DFT results

compound & symmetry & case & observed & functional & remark & result \\
\hline
Ag-Li-Ac-Bi compound AgLi₂AcBi₂ & P3̄m1 & - & - & DFT-PBEsol & - & heat of formation -0.59 eV atom⁻¹ \\
manganese bismuth oxide (MnBiO₃) & Pm3̄m & - & MnBiO3 (monoclinic perovskite, C2): ordered moment 3.2 μB (for Mn, 20 K, neutron powder diffraction) & r2SCAN+SOC & - & density of states within about 0.2 eV of the Fermi energy 0.254 states/eV per atom; maximum local spin moment 3.575 μB; magnitude of the largest atomic orbital magnetic moment 0.016 μB \\
Sn5STe4 & Imm2 & +1.5% biaxial strain in the (100) plane & - & DFT-PBEsol & - & E(ε) − E(0) 3.447 meV/atom; average in-plane normal stress (+ tensile, − compressive) 1.199 GPa \\
magnesium silver chloride (MgAgCl₃) & P2₁/m & - & - & DFT-PBEsol & - & me* 0.37 m_0 \\
CdCoSe2 & P-4m2 & - & - & rVV10 & not the ground state; without LO-TO splitting & top zone-centre optical mode 192 cm-1 \\
K₄Cu₂AsSb & Amm2 & - & - & DFT (r2SCAN) & - & V/N 30.2 Å^3/atom \\
Ta-Co-Ni-Ga compound TaCoNiGa & P4̄2m & - & - & HSE12s & - & net magnetization 0.47 μB per atom \\
Fe-Pt-Ni compound FePt₃Ni₂ & P1̄ & C2/m site ordering & - & SevenNet-l3i5 (machine-learned potential) & - & V/N 13.7 Å^3/atom \\
stannite Cu₂CdGeSe₄ & I4̄2m & +1.2% [110] uniaxial strain & unstrained Cu2CdGeSe4 (I-42m): band gap 1.14 eV (powder, external quantum efficiency edge) & hybrid DFT (HSE06) & - & calculated Eg (direct) 0.827 eV \\
chromium telluride (Cr₅Te₄) & I4/m & - & - & DFT (r2SCAN) & doubtful & net magnetization 0.23 μB per atom \\
RhC₆N₆H₃ & P3̄1m & +2.4% isotropic strain within the (0001) plane & - & PET-OMat-S (machine-learned potential) & - & E(ε) − E(0) 0.988 meV/atom; average in-plane normal stress (+ tensile, − compressive) 0.470 GPa \\
Ta2Mn4GeSi & P4/mmm & - & - & DFT (r2SCAN) & doubtful: it relaxed to a cell whose proportions differ from the given one's by over 8% & bulk modulus B0 55 GPa \\